Simulation summary

Task: estimate the DFT (r2SCAN) result for Al3In2P2Sb3 (#160) (under an applied pressure of 0.5 GPa).
Answer: calculated energy gap 0.2 eV

Q: What does DD-r²SCANH+SOC give for Ca4Al3GaAs4O4 (P1)?
A: The calculated energy gap is 3.3 eV.

Task: estimate the hybrid DFT (HSE06) result for Cd2Hg2ZnS5 (I-4m2).
Answer: calculated energy gap 1.5 eV

Q: What does DFT-PBEsol give for CaAg5Mg (I-4m2)?
A: The calculated energy gap is 0.0 eV.

Q: What does vdW-DF2 give for ZnRh2Nb (#123)?
A: The calculated energy gap is 0.0 eV.

Q: What does DD-RSH-CAM give for SiGeO4 (#18)?
A: The calculated energy gap is 7.4 eV.

Task: estimate the HISS result for Ga2InSb3 (#119).
Answer: calculated energy gap 0.7 eV

Q: What does r²SCANh give for GaAl2K3Sb3H3 (#8)?
A: The calculated energy gap is 2.2 eV.

Task: estimate the optB88-vdW result for ZrHfGe2O8 (#8).
Answer: calculated energy gap 3.4 eV

Task: estimate the DFT-PBEsol result for MgZnZr6O2 (Fm-3m).
Answer: calculated energy gap 0.0 eV

Q: What does DFT (LDA) give for GaAg2Y2 (#65) (at the lattice parameters of Y2Cu2Ga)?
A: The calculated energy gap is 0.0 eV.

Task: estimate the DFT-PBEsol result for AlInO3 (#160) (+1.5% strain applied along the [11-20] axis).
Answer: calculated energy gap 2.1 eV

Q: What does DFT (r2SCAN) give for Ru2Ni3Ag (P4/mmm)?
A: The calculated energy gap is 0.0 eV.

Task: estimate the MS0 result for W2GaCuO6 (#146) (biaxial ε∥ = +0.8%, (0001) plane).
Answer: calculated energy gap 0.0 eV

Q: What does hybrid DFT (HSE06) give for Al6CoLa (#123)?
A: The calculated energy gap is 0.0 eV.

Task: estimate the optB86b-vdW result for CdCu2GeSeTe3 (#8) (biaxial ε∥ = +0.75%, (001) plane).
Answer: calculated energy gap 0.0 eV

Task: estimate the M08-HX result for vacancy-ordered double perovskite Cs2ZrBr6 (Fm-3m).
Answer: calculated energy gap 6.4 eV
In the lab, Cs2ZrBr6 (Fm-3m) shows an optical gap of 3.76 eV (nanostructure, UV-visible absorption onset).

Q: What does hybrid DFT (HSE06) give for alpha-TeO2 (P41212) (-1% biaxial strain in the (110) plane)?
A: The calculated energy gap is 4.1 eV.
Experimentally, TeO2 (P41212) has an optical gap of 3.69 eV (from a Tauc plot for an indirect gap, at room temperature, by diffuse reflectance, on a powder).

Q: What does mTASK give for SnMoO4 (#198) (biaxial ε∥ = +3%, (001) plane)?
A: The calculated energy gap is 3.8 eV.

Q: What does hybrid DFT (HSE06) give for ScCsSe2 (#164)?
A: The calculated energy gap is 2.3 eV.

Task: estimate the DD-RSH-CAM result for ZnTe (F-43m).
Answer: calculated energy gap 2.4 eV
Experiment gives it a band gap of 2.26 eV (cubic, 300 K).

Q: What does hybrid DFT (HSE06) give for AuIn2LuO6 (#2)?
A: The calculated energy gap is 3.3 eV.

Q: What does optB86b-vdW give for ScSI (#166)?
A: The calculated energy gap is 1.6 eV.

Q: What does DD-RSH-CAM give for Al2SiTe (#122)?
A: The calculated energy gap is 1.5 eV.